{"formula": "AlSiP", "sg": "P3m1", "xc": "r2SCAN", "volume [Å³ per atom]": 20.5}
{"formula": "K1 Pt2 Se3", "sg": "R-3m", "xc": "r2SCAN", "volume [Å³ per atom]": 25.7}
{"formula": "Cu4 Dy1 Pb1", "sg": "F-43m", "xc": "r2SCAN", "volume [Å³ per atom]": 16.2}
{"formula": "Be1 Br6 Cu1 Rb2", "sg": "P21/m", "xc": "r²SCAN+rVV10", "volume [Å³ per atom]": 30.7}
{"formula": "Sc8Pt3B6", "sg": "Cmmm", "xc": "r2SCAN", "volume [Å³ per atom]": 14.3}
{"formula": "NaReH8", "sg": "Amm2", "xc": "r2SCAN", "volume [Å³ per atom]": 8.9}
{"formula": "KMgP", "sg": "P-6m2", "xc": "r2SCAN", "volume [Å³ per atom]": 28.1}
{"formula": "Mo1 O6 Pb1 Ra2", "sg": "R-3", "xc": "r2SCAN", "volume [Å³ per atom]": 16.6}
{"formula": "KI", "sg": "Fd-3m", "observed": "KI (Fm-3m): volume = 44.09 Å³/atom (diffraction)", "xc": "PBE", "volume [Å³ per atom]": 42.9}
{"formula": "Cs2 S5 Si2", "sg": "C2", "xc": "r²SCAN+rVV10", "volume [Å³ per atom]": 27.0}
{"formula": "Mn2ScO5", "sg": "Cmcm", "xc": "r2SCAN", "volume [Å³ per atom]": 11.4}
{"formula": "Cu3 Hg1 S8", "sg": "R-3", "xc": "r²SCAN+rVV10", "volume [Å³ per atom]": 17.2}